First-principles data

* Ag₈Sn₃ (C2/m): TASK calculated VBM–CBM gap 0.00 eV
* Nb₂Ta (Cmmm): r2SCAN+SOC calculated VBM–CBM gap 0.00 eV
* HfPtSe₃Te (P1): optB88-vdW calculated VBM–CBM gap 0.00 eV
* HgSTe₄Zn₄ (I-4): HSE06 hybrid DFT calculated VBM–CBM gap 1.85 eV
* GeNiV (P2₁/m), (010) slab, 10.1 Å film: HSEsol+SOC calculated VBM–CBM gap 0.00 eV
* Cd₂IP₃ (C2/c), (010) slab, 4.6 Å film: HSEsol calculated VBM–CBM gap 0.90 eV [lab value: bulk Cd2IP3 (C2/c): band gap 1.74 eV (powder)]
* CdPb₄STe₄ (R-3m), (11-20) slab, 8.8 Å film: HSE06 hybrid DFT calculated VBM–CBM gap 1.59 eV
* PbSnTa₆ (F4₁32): r2SCAN+SOC calculated VBM–CBM gap 0.00 eV